DFT results

Zn2ScNO2 [Cmc21], on the lattice of Zn2GaNO2
functional: PBE0
remark: without LO-TO splitting
highest optical phonon frequency at Γ: 677 1/cm

InGa4AsBi4 [R3m], on the lattice of InGa4AsSb4
functional: r2SCAN+D3(BJ)
DOS near EF (about ±0.2 eV): 0.084 states/eV per atom

LaBrI2 [Cmcm], +3% biaxial strain in the (010) plane, other dimensions held
functional: HSE06+D3
calculated Eg^dir: 3.650 eV
strain energy Es: 13.32 meV/atom
average in-plane normal stress (+ tensile, − compressive): 1.774 GPa

LiAgAl2Se3Te [P1]
functional: hybrid DFT (HSE06)
calculated E_gap: 2.89 eV

CsLiHfF6 [P312]
functional: SevenNet-0 (machine-learned potential)
G_VRH: 9.23 GPa
modulus of elasticity (Hill average): 24.16 GPa
C11: 39.83 GPa
C12: 17.88 GPa
C13: 12.98 GPa
C33: 26.76 GPa

tetragonal ZrCl4 [I-42m], at 2 GPa
functional: DFT (LDA)
average volume per atom: 24.7 Å3/atom
expt.: ZrCl4 (P2/c) at ambient pressure: volume 27.82 Å³/atom (diffraction)

orthorhombic NbVN2 [Imm2], -1.2% uniaxial strain along [001]
functional: DFT (r2SCAN)
average volume per atom: 9.7 Å3/atom

hexagonal CuIn [P6_3/mmc], -3% uniaxial strain along [1-100]
functional: MACE-MPA-0 (machine-learned potential)
remark: without LO-TO splitting
highest optical phonon frequency at Γ: 202 1/cm

orthorhombic ordered CdS0.5Te0.5 [Pmn2_1]
functional: PET-OMAD-S (machine-learned potential)
lowest q = 0 optical phonon frequency ν_opt (minus sign if imaginary): 29.90 1/cm

ScInSb2Se6 [Pm]
functional: mBJ
orientationally averaged effective hole mass (harmonic average): 0.686 m0

rhombohedral La2Rh3Ge [R-3m]
functional: MACE-MPA-0 (machine-learned potential)
G_VRH: 37.09 GPa
modulus of elasticity (Hill average): 101.3 GPa
C11: 186.5 GPa
C12: 78.87 GPa
C13: 96.73 GPa
C33: 228.2 GPa

triclinic Sr6Al4AsP7 [P1]
functional: DFT (r2SCAN)
orientationally averaged effective hole mass (harmonic average): 0.407 m0
highest Γ-point phonon frequency of the simulation cell: 407.6 1/cm
excess enthalpy over a mechanical mixture of C2/c Sr3Al2P4 and C2/c Sr3Al2As4: -3.099 meV/atom